crystal, space group, case, theory, remark, result, experiment
NaAgCl2, #156, -, PBEsol, -, conduction-band effective mass 0.37 m_0, -
LuGa2AlO6, #8, +3% biaxial strain in the (001) plane, PET-OMAD-S (machine-learned potential), -, strain energy Es 16.94 meV per atom; mean biaxial stress (tension positive) 7.336 GPa, -
V2Al5, #127, -0.5% uniaxial strain along [100], PBEsol, -, volume per atom 15 Å³/atom, -
NiCoAl2, #123, -, PBE, -, formation enthalpy -0.6 eV atom⁻¹, -
InGa3Te4, P3m1, -, HSE06, -, calculated lowest direct band-gap energy E_dir 0.906 eV, -
ScInAl2N4, #82, +2.4% uniaxial strain along [001], PET-OMAD-S (machine-learned potential), -, volume per atom 13 Å³/atom, -
BiMn2SbO6, #146, +1.5% biaxial strain in the (0001) plane, PBE+U, -, maximum site-projected spin moment 3.994 μB, -
ordered InP0.25As0.75, #25, -2.4% biaxial strain in the (001) plane, r²SCAN+D3(BJ), -, calculated lowest direct band-gap energy E_dir 0.338 eV, -
PbSiC2, #156, -1% biaxial strain in the (0001) plane, HSE06@PBE, -, calculated lowest direct band-gap energy E_dir 1.311 eV, -
In4TeSeS2, Pm, -, PBEsol+SOC, doubtful: it includes the strain energy of another functional's geometry, formation enthalpy -0.4 eV atom⁻¹, -
Co2Pt5RuSi8, #8, -, r²SCAN, -, DOS within ~0.4 eV of EF 0.217 states/eV per atom, -
MoSeTe, #186, "+1.5% biaxial strain in the (0001) plane, other dimensions held", HSE06@PBE, -, calculated bandgap 1.0 eV, -
ordered MoS0.5Se1.5, #156, +2% biaxial strain in the (0001) plane, GFN1-xTB (tight binding), doubtful: it relaxed to a cell whose proportions differ from the given one's by over 8%, strain energy Es 7.395 meV per atom; mean biaxial stress (tension positive) 2.976 GPa, -
La2MoSbTe2, P-4m2, -, MACE-MPA-0 (machine-learned potential), -, frequency of the lowest Γ-point optical mode (negative values denote imaginary frequencies) 14.66 1/cm, -
MgSn3O4, #99, -, r²SCAN+rVV10, -, hole eff. mass (directional harmonic avg.) 0.940 m_0, -
WMoCo6, P-6m2, at 15 GPa, r²SCAN, doubtful, volume per atom 11 Å³/atom, -
NaBr, Pm-3m, -, AM05, -, formation enthalpy -1.4 eV atom⁻¹, "NaBr (cubic, Fm-3m): formation enthalpy -361 kJ/mol (298 K)"
Sc2PBr2Cl, #47, +1% biaxial strain in the (010) plane, PBE, -, DOS within ~0.2 eV of EF 0.340 states/eV per atom; strain energy Es 2.121 meV per atom; mean biaxial stress (tension positive) 1.416 GPa, -
Rb4KNaAu2O2, P4/mmm, -4.5% biaxial strain in the (001) plane, PBEsol, -, volume per atom 28 Å³/atom, -
Si2VMo2N5, R3m, -0.75% uniaxial strain along [0001], r²SCAN, -, DOS within ~0.2 eV of EF 0.423 states/eV per atom, -
Pb2SnTiO6, #99, -, PBE, -, conduction-band effective mass 0.53 m_0, -
Ag3CuI4, P-43m, +0.8% biaxial strain in the (110) plane, GFN1-xTB (tight binding), -, conduction-band effective mass 0.31 m_0, -
GdAlO3, Pm-3m, -, MACE-MPA-0 (machine-learned potential), -, volume per atom 10 Å³/atom, "GdAlO3 (Pnma): volume 10.38 Å³/atom (295 K, diffraction)"
Na4SrSe2F2, P4/mmm, -, LDA, -, calculated lowest direct band-gap energy E_dir 1.316 eV, -